Calculated properties

Formula, Symmetry, Case, Functional, Remark, Result, measured
In4Ga2AlAs7, C2, -, r2SCAN, -, theoretical smallest valence-to-conduction band gap at the same k-point 0.617 eV, -
ilmenite-type zinc metagermanate, "R3̄, rhombohedral", (112̄0) plane strained biaxially by -0.75%, r2SCAN, -, theoretical smallest valence-to-conduction band gap at the same k-point 3.322 eV, -
SnTiCl₆, "Fm3̄m, cubic", -, SevenNet-0 (machine-learned potential), -, incompressibility 28 GPa, -
HfAgSi₂, "P4/nmm, tetragonal", lattice parameters set to HfCuSi₂ values, HISS, -, theoretical energy band gap 0.00 eV, -
C₆H₅BrN₂, "P1̄, triclinic", -, r²SCAN+D3(BJ), -, atomic volume 12.1 Å3/atom, -
Sc2PSbO8, Cmmm, -, r2SCAN, -, formation energy per atom -2.63 eV/atom, -
CO (carbon monoxide), "F4̄3m, cubic", -, HSE06, doubtful: it includes the strain energy of another functional's geometry, energy difference ΔE with respect to the P213 phase 3077 meV/atom, -
AgCuCdSiTe₄, "I4̄, tetragonal", -, r²SCAN+D3(BJ), doubtful: it includes the strain energy of another functional's geometry, formation energy per atom -0.19 eV/atom, -
Ir₄Zn₃Si, "I4/mmm, tetragonal", -, WC, -, electronic DOS in a window of about ±0.2 eV centered on the Fermi energy 0.245 states/eV per atom, -
MnIrO₄, "P2₁, monoclinic", -, rVV10, -, atomic volume 11.7 Å3/atom, -
VMnIr₂, "P4/mmm, tetragonal", -, PBEsol+DMFT, -, maximum long-time d-shell magnetic moment in the paramagnetic phase 1.636 Bohr magnetons; max. instantaneous d moment 2.531 Bohr magnetons; QP mass enhancement 2.720, -
V6CuTeSe, P-6, -, rMS-RPBEl, doubtful: it includes the strain energy of another functional's geometry, formation energy per atom -0.03 eV/atom, -
ZrNi₆Zn, "P6̄m2, hexagonal", -, SevenNet-l3i5 (machine-learned potential), -, atomic volume 12.3 Å3/atom, -
Sr₄NbSb₃O₁₄, "Cm, monoclinic", "(001) biaxial strain, ε_∥ = +2%, ε_⊥ = 0", HSE06, -, theoretical smallest valence-to-conduction band gap at the same k-point 2.006 eV, -
Zr₂CrHf₂Mn, "Cmcm, orthorhombic", -, LDA, doubtful: it includes the strain energy of another functional's geometry, formation energy per atom 0.05 eV/atom, -
Ge2Pb7C3, Cm, -, PET-MAD-S 1.6 (machine-learned potential), -, incompressibility 37 GPa, -
CoGaGe, "P4/nmm, tetragonal", (001) plane strained biaxially by +1.2%, PBEsol, -, ΔE vs. the undeformed cell 2.800 meV/atom; half-trace of the in-plane stress tensor (compression negative) 2.824 GPa, -
CoAuInSb, P2/m, -, r2SCAN, -, formation energy per atom 0.02 eV/atom, -
In₄Ga₃As₆Sb, "R3m, rhombohedral", -, r²SCAN+SOC, doubtful: it includes the strain energy of another functional's geometry, formation energy per atom -0.36 eV/atom, -
AlCu₅, "P2/m, monoclinic", -, MACE-MPA-0 (machine-learned potential), -, atomic volume 12.4 Å3/atom, -
NSe, "P2₁/c, monoclinic", -, r²SCAN+D3(BJ), -, effective mass of electrons 0.66 mₑ, -
Sc2PSe, Pmmn, +0.75% biaxial strain in the (001) plane, PET-OMat-S (machine-learned potential), -, atomic volume 19.9 Å3/atom, -
massicot (lead monoxide), -, (100) plane strained biaxially by +3.6%, HSE06, -, theoretical energy band gap 2.98 eV, unstrained PbO (Pbcm): band gap 2.7 eV (at an unstated temperature)
CaCu2O3, Pmmn, +1% biaxial strain in the (001) plane, MACE-MPA-0 (machine-learned potential), -, ΔE vs. the undeformed cell 1.377 meV/atom; half-trace of the in-plane stress tensor (compression negative) 1.732 GPa, -